Computed values

Compound	Symmetry	System	experimental value	Theory	Remark	Result
EuGe2-type barium disilicide	-	(0001) plane strained biaxially by +1.5%	-	WC	-	electronic DOS in a window of about ±0.2 eV centered on the Fermi energy 0.354 states/eV per atom; mean Fermi speed 5.576 10⁵ m/s
Cd2InPN4	Pmn21, No. 31	-	-	MACE-MPA-0 (machine-learned potential)	-	modulus of rigidity (Hill average) 43.17 GPa; E_VRH 115.1 GPa; VRH Poisson's ratio 0.333; speed of sound (longitudinal, polycrystalline) 5.206 km s⁻¹; polycrystalline shear wave velocity 2.606 km s⁻¹; θ_D from the mean sound velocity 361.7 K
Sc2RuIn	P4/mmm, No. 123	at a pressure of 1.5 GPa	Sc2RuIn (P4/mmm) at ambient pressure: volume 19.23 Å³/atom (293 K, diffraction)	PET-OMat-S (machine-learned potential)	-	volume per atom 19.3 Å³/atom
TaAl2	P6/mmm, No. 191	-	-	EAM (force field)	doubtful: it relaxed to a cell whose proportions differ from the given one's by over 8%	volume per atom 18.1 Å³/atom